GaAl2N3 (space group Imm2) by r²SCAN -> volume 11 Å³/atom
PbO₂ (space group P4₂/mnm), on the lattice of SnO2 by B3PW91 -> computed band gap 1.6 eV; vs observed: unstrained PbO2 (β, P42/mnm): optical gap 1.7 eV
CaPdF₆ (space group Fm3̄m) by r2SCAN+SOC -> volume 18 Å³/atom; vs observed: CaPdF6 (R-3): volume 14.18 Å³/atom (diffraction)
Hg2GeSiBi4 (space group I-4) by LDA (remark: doubtful: it includes the strain energy of another functional's geometry) -> energy of formation 0.2 eV/atom
ScAl5N6 (space group P31m) by PET-OMAD-S (machine-learned potential) -> bulk modulus 186 GPa
PbWO₄ (space group Cmcm) by r²SCAN -> hole mass (harmonic mean over directions) 0.888 m_e
MgScRh (space group I4mm) by GGA-PBEsol (remark: doubtful) -> phonon-limited resistivity at 300 K 25 μΩ cm
KSrMg4 (space group F-43m) by HSE -> computed band gap 0.0 eV